{"formula": "Ir2Sn2SeS", "sg": "Pc", "case": "2 + 2 superlattice", "xc": "LDA", "remark": "doubtful: it includes the strain energy of another functional's geometry", "enthalpy of formation [eV/atom]": -0.46}
{"formula": "Co₃Pt", "sg": "Pmmn", "xc": "MS-B86bl", "magnetic moment [μ_B/atom]": 1.45}
{"formula": "SrY₂Se₂S₂", "sg": "P2/m", "case": "3/3 superlattice", "xc": "vdW-DF3-opt2", "remark": "doubtful: it includes the strain energy of another functional's geometry", "enthalpy of formation [eV/atom]": -2.14}
{"formula": "TaNi3AlGa", "sg": "Pmmm", "case": "2 + 2 superlattice", "xc": "PBEsol", "mean atomic volume [Å³ per atom]": 12.5}
{"formula": "Y₂MnRh₂", "sg": "Immm", "xc": "BEEF-vdW", "density of states within about 0.4 eV of the Fermi energy [states/eV per atom]": 0.777, "spin polarization P close to the Fermi level [%]": -24.65, "highest spin magnetic moment among all atomic sites [Bohr magnetons]": 3.708}
{"formula": "Ag2AlGaS4", "sg": "I-4", "case": "1 + 1 superlattice", "xc": "EV93", "direction-averaged hole mass mh (harmonic mean) [m_0]": 0.940}
{"formula": "L12 TiCo₃", "sg": "Pm3̄m", "xc": "LDA", "density of states within about 0.4 eV of the Fermi energy [states/eV per atom]": 1.384, "highest spin magnetic moment among all atomic sites [Bohr magnetons]": 0.000}
{"formula": "Fe₂Co₂PtNi", "sg": "P6mm", "case": "1/1 superlattice", "xc": "PET-OMat-S (machine-learned potential)", "enthalpy of formation [eV/atom]": 0.00}
{"formula": "Mg2Pt2AlGa", "sg": "P-6m2", "case": "1 + 1 superlattice", "xc": "PET-OMat-S (machine-learned potential)", "mean atomic volume [Å³ per atom]": 16.5}
{"formula": "Tl2K2SeS", "sg": "Pmc21", "case": "1 + 1 superlattice", "xc": "PET-OMat-S (machine-learned potential)", "enthalpy of formation [eV/atom]": -0.75}
{"formula": "Te₂Se", "case": "isolated sheet, parallel bilayer, Te-on-Se stacking", "xc": "HSE12s", "remark": "doubtful", "IP [eV]": 5.85}
{"formula": "MgCu₂SnSe₄", "sg": "P4̄2m", "xc": "rSCAN", "density of states within about 0.4 eV of the Fermi energy [states/eV per atom]": 0.223}
{"formula": "SnGeTe2", "case": "sheet, two layers, parallel, Sn over Te", "xc": "mTASK", "remark": "doubtful", "IP [eV]": 4.59}
{"formula": "CuAuSn", "sg": "I4/mmm", "xc": "PBEsol", "density of states within about 0.4 eV of the Fermi energy [states/eV per atom]": 0.303}
{"formula": "Li₂ReS₃", "sg": "R3̄c", "xc": "PBEsol", "enthalpy of formation [eV/atom]": -0.79}
{"formula": "SrNiPtGe", "sg": "P2/c", "case": "2/2 superlattice", "xc": "PBEsol", "mean atomic volume [Å³ per atom]": 20.4}
{"formula": "NaSrSb", "sg": "F-43m", "xc": "QSGW", "calculated electronic band gap [eV]": 2.76}
{"formula": "Y3ZnN", "sg": "Pm-3m", "xc": "HSE06", "density of states within about 0.4 eV of the Fermi energy [states/eV per atom]": 0.615}
{"formula": "K₂ZnCdF₆", "sg": "P4/mmm", "case": "1/1 superlattice", "xc": "BLYP+D3(BJ)", "remark": "doubtful: it includes the strain energy of another functional's geometry", "enthalpy of formation [eV/atom]": -2.71}
{"formula": "HfZrTi₂Ge₂", "sg": "P2₁/m", "case": "2/2 superlattice", "xc": "r2SCAN", "mean atomic volume [Å³ per atom]": 17.9}
{"formula": "W₂C₃", "sg": "Cmcm", "xc": "PBEsol", "density of states within about 0.4 eV of the Fermi energy [states/eV per atom]": 0.355}
{"formula": "Pd₂AlCu", "sg": "P4/mmm", "case": "1/1 superlattice", "xc": "MS2", "mean atomic volume [Å³ per atom]": 13.5}
{"formula": "Mg4CoCu3", "sg": "P4/mmm", "xc": "PBEsol", "mean atomic volume [Å³ per atom]": 14.7}
{"formula": "YBiO₃", "sg": "P3m1", "case": "1/1 superlattice", "xc": "PBEsol", "transverse elastic wave velocity in the polycrystal [km/s]": 2.264, "θD^el [K]": 312.7}
{"formula": "Ir₂GaSn", "sg": "P6̄m2", "xc": "HSE06", "remark": "doubtful: it includes the strain energy of another functional's geometry", "enthalpy of formation [eV/atom]": -0.31}
{"formula": "LaCuAu₂", "sg": "Cmcm", "xc": "WC", "density of states within about 0.4 eV of the Fermi energy [states/eV per atom]": 0.478}
{"formula": "Li₂LaYCu₄P₄", "sg": "P3̄m1", "case": "1/1 superlattice", "xc": "HSE06", "density of states within about 0.4 eV of the Fermi energy [states/eV per atom]": 0.045}
{"formula": "OsMnSn4", "sg": "I422", "xc": "MS-PBEl", "density of states within about 0.4 eV of the Fermi energy [states/eV per atom]": 0.436, "spin polarization P close to the Fermi level [%]": -22.31, "highest spin magnetic moment among all atomic sites [Bohr magnetons]": 2.936}
{"formula": "TaCo2Al", "sg": "Fm-3m", "xc": "LDA", "density of states within about 0.4 eV of the Fermi energy [states/eV per atom]": 0.875, "spin polarization P close to the Fermi level [%]": -4.58, "highest spin magnetic moment among all atomic sites [Bohr magnetons]": 0.525, "experiment": "ordered moment = 0.75 μB (for Co)"}
{"formula": "CaMgSbI", "case": "isolated sheet, bilayer, one layer rotated by 180°, I directly above I", "xc": "rVV10", "bilayer E_bind per unit area [J m⁻²]": 0.145}
{"formula": "In₂SbAs", "sg": "Cm", "xc": "r2SCAN", "average distance between Sb and its 4 nearest neighbours [Å]": 2.807}
{"formula": "dilanthanum triselenide", "sg": "P2₁/m", "xc": "TPSSh", "strong-absorption edge at α = 10 × 10⁴ cm⁻¹ [eV]": 2.719, "reflectivity at 589 nm [%]": 27.83, "refractive index n (λ = 589 nm)": 3.227, "extinction coefficient k at 589 nm": 0.136, "refractive index n (λ = 193 nm)": 2.049, "extinction coefficient k at 193 nm": 2.213}